First-principles data

At the PBE+U level, GdPtIn4 (space group Pmma) shows an atomic volume of 24.0 Å^3/atom.
At the PBE level, Cl1 N1 Zr2 (space group P-6m2) shows an atomic volume of 15.2 Å^3/atom.
According to PET-MAD-S 1.6+D3(BJ) (machine-learned potential), Si2N2O (space group Cmc21) (-2.4% uniaxial strain along [100]) has an atomic volume of 11.6 Å^3/atom. Experiment gives unstrained Si2N2O (Cmc21) a volume of 11.81 Å³/atom (diffraction).
According to PBE, Cd1 Li2 Pb1 (space group Fm-3m) has an atomic volume of 20.1 Å^3/atom. Experiment gives it a volume of 18.71 Å³/atom (diffraction).